Simulation summary

PET-MAD-S 1.6+D3(BJ) (machine-learned potential) run on Sn5S7Se3 (P3m1, No. 156), ordering with P3m1 symmetry, 10% of pairs unlike finished: formation energy = -0.5 eV/atom
MACE-MPA-0 (machine-learned potential) run on HgNO3 (R3m) (remark: doubtful: it relaxed to a cell whose proportions differ from the given one's by over 8%) finished: formation energy = -0.4 eV/atom
PBE run on Ba3MgSn4O12 (Pmm2, No. 25) (remark: doubtful: it includes the strain energy of another functional's geometry) finished: formation energy = -2.0 eV/atom
PBE+U run on Rb2LiFeF6 (R-3m) finished: formation energy = -3.0 eV/atom
r2SCAN run on Ge5SiN8 (I-4) (remark: doubtful: it includes the strain energy of another functional's geometry) finished: formation energy = -0.3 eV/atom
r2SCAN run on SrSi2 (R-3m) finished: formation energy = -0.4 eV/atom [experiment: SrSi2 (I41/amd): formation enthalpy -120.9 kJ/mol (298 K, Knudsen effusion mass spectrometry and weight loss)]
PBE run on NbTa3Si4 (Pmm2, No. 25) (remark: doubtful: it includes the strain energy of another functional's geometry) finished: formation energy = -0.3 eV/atom
LDA run on Li5AlN2Te (P4/mmm) finished: formation energy = -0.7 eV/atom